DFT results

DFT-PBEsol gives the titanium bismuth ruthenium oxide TiBiRu2O6 (R3) a density of 7.993 g/cm³, a mean distance to the nearest neighbour of 2.008 Å, a lattice constant a of 5.132 Å, a lattice constant c of 15.16 Å and a mean distance from the Ru site to its 6 nearest neighbours of 2.078 Å. DFT-PBEsol predicts that the gold bismuth zirconium oxide AuBiZr2O6 (P4/mmm) has a density of 8.368 g/cm³, a mean distance to the nearest neighbour of 2.198 Å, a lattice constant a of 4.028 Å, a lattice constant c of 8.370 Å and a mean distance from the Bi site to its 12 nearest neighbours of 2.723 Å. DFT-PBE predicts that the lanthanum bismuth aluminum oxide LaBiAl2O6 (P4/mmm) has a density of 7.521 g/cm³, a mean distance to the nearest neighbour of 2.056 Å, a lattice constant a of 3.804 Å, a lattice constant c of 7.597 Å and a mean distance from the Bi site to its 12 nearest neighbours of 2.690 Å. DFT (LDA) gives the iron manganese nickel boride Fe2MnNiB4 (Pm) a density of 7.317 g/cm³, a mean distance to the nearest neighbour of 1.933 Å, a lattice constant a of 3.954 Å, a lattice constant b of 2.941 Å, a lattice constant c of 5.240 Å and a β of the conventional cell of 90.42 °. DFT-r2SCAN predicts that intermetallic PtCu (Cmmm) (at 12 GPa) has a density of 16.30 g/cm³, a mean distance to the nearest neighbour of 2.543 Å and a shortest distance from Pt to another atom of 2.543 Å. Experimentally, PtCu (hongshiite, R-3m) at ambient pressure has a density of 15.75 g/cm³. DFT-PBEsol predicts that intermetallic NbCr (Cmmm) has a density of 8.358 g/cm³, a mean distance to the nearest neighbour of 2.592 Å, a lattice constant a of 3.096 Å, a lattice constant b of 4.472 Å, a lattice constant c of 4.158 Å and a mean distance from the Cr site to its 14 nearest neighbours of 2.832 Å. DFT-PBEsol predicts that the titanium niobium nitride TiNb5N6 (P-6m2) has a density of 8.085 g/cm³, a mean distance to the nearest neighbour of 2.171 Å, a lattice constant a of 2.947 Å, a lattice constant c of 16.28 Å and a mean distance from the Ti site to its 6 nearest neighbours of 2.145 Å. DFT-PBE gives L12 Fe3Pt a density of 11.56 g/cm³, a mean distance to the nearest neighbour of 2.641 Å, a lattice constant a of 3.735 Å and a mean distance from the Pt site to its 8 nearest neighbours of 2.641 Å. As measured, it has a = 3.727 Å. DFT-PBE predicts that Co2RuSi6 (P-3m1) has a density of 5.267 g/cm³, a mean distance to the nearest neighbour of 2.309 Å, a lattice constant a of 3.803 Å, a lattice constant c of 9.753 Å and a mean distance from the Ru site to its 8 nearest neighbours of 2.469 Å. DFT-PBEsol predicts that K2NbBiO6 (Fm-3m) has a density of 5.832 g/cm³, a mean distance to the nearest neighbour of 2.169 Å, a lattice constant a of 8.154 Å and a mean distance from the K site to its 3 nearest neighbours of 2.883 Å. PBE+D3(BJ) gives antimony trisulfide (Sb2S3) (Pnma) a density of 4.821 g/cm³, a mean distance to the nearest neighbour of 2.545 Å, a lattice constant a of 11.16 Å, a lattice constant b of 3.842 Å, a lattice constant c of 10.91 Å and a mean distance from the S site to its first shell of neighbours of 2.652 Å. Experiment gives it a density of 4.63 g/cm³ (stibnite, specific gravity of mineral) and a = 11.314, b = 3.837, c = 11.234 Å (293 K, diffraction, on the paper's own axes). DFT-PBEsol predicts that SnCd2S2Te (Imm2) has a density of 6.325 g/cm³, a mean distance to the nearest neighbour of 2.765 Å, a lattice constant a of 4.050 Å, a lattice constant b of 5.729 Å, a lattice constant c of 12.11 Å and a mean distance from the Cd site to its 6 nearest neighbours of 2.843 Å. DFT-PBE predicts that mercury selenide (HgSe) (P3221) has a density of 7.735 g/cm³, a mean distance to the nearest neighbour of 2.518 Å, a lattice constant a of 4.567 Å, a lattice constant c of 9.968 Å and a mean distance from the Se site to its 2 nearest neighbours of 2.518 Å. As measured, HgSe (cubic, F-43m) has a density of 8.21 g/cm³ (298 K). DFT-PBE gives intermetallic AgIn (Pm-3m) a density of 8.487 g/cm³, a mean distance to the nearest neighbour of 3.047 Å, a lattice constant a of 3.519 Å and a shortest distance from Ag to another atom of 3.047 Å. DFT-PBEsol gives ordered SnSe0.25S0.75 (Pm-3m) a density of 5.554 g/cm³, a mean distance to the nearest neighbour of 2.896 Å, a lattice constant a of 5.792 Å and a mean distance from the Sn site to its 6 nearest neighbours of 2.896 Å. DFT-PBEsol predicts that Cs2Ge2Cl5Br (Cmmm) has a density of 3.807 g/cm³, a mean distance to the nearest neighbour of 2.832 Å, a lattice constant a of 10.43 Å, a lattice constant b of 10.69 Å, a lattice constant c of 5.229 Å and a mean distance from the Ge site to its 6 nearest neighbours of 2.632 Å.